Computed values

| Compound | Space group | System | Theory | Remark | Total magnetic moment per atom [μ_B/atom] | observed |
|---|---|---|---|---|---|---|
| Y3NpSb4 | No. 221 | - | DFT-PBEsol | - | 0.49 | - |
| Ti2VSi2Ge | Cmmm | (010) surface, 6.4 Å film | r2SCAN+rVV10 | doubtful | 0.12 | - |
| VZn5Pt3 | Imm2 | - | r2SCAN+rVV10 | - | 0.24 | - |
| ScMoC2 | - | slab cut parallel to the (11-20) plane, roughly 8 angstroms thick, using the ordered phase's crystallographic axes, outermost scandium atoms replaced by yttrium | DFT-HSE06 | - | 0.15 | - |
| Ca2CuFeO3S | - | slab cut parallel to the (100) plane, roughly 8 Å in thickness, outermost Fe sites occupied by Mn | DFT-PBEsol | - | 0.48 | - |
| CrIr3 | No. 221 | - | rMS-RPBEl | - | 0.34 | - |
| CsCl-type TmCd | - | - | DFT-r2SCAN | - | 0.77 | - |
| NbWCo4 | No. 216 | - | HISS | - | 1.32 | - |
| ZrIr2Si | - | slab cut parallel to the (001) plane, roughly 10 angstroms thick, using the ordered phase's crystallographic axes, outermost iridium atoms replaced by cobalt | DFT-HSE06 | - | 0.22 | - |
| YCr2O6(10-11) slab | No. 162 | thickness t = 12.7 Å | HSE12s | - | 0.33 | - |
| MnFeAl2 | No. 225 | - | DFT-PBEsol | - | 0.66 | MnFeAl2 (alloy, Pm-3m): saturation moment per atom 0.4725 μB (5 K, vibrating sample magnetometry) |
| Mn2Fe5Co | I4mm | (100) surface, 3.9 Å film | DFT-PBEsol | doubtful | 1.69 | - |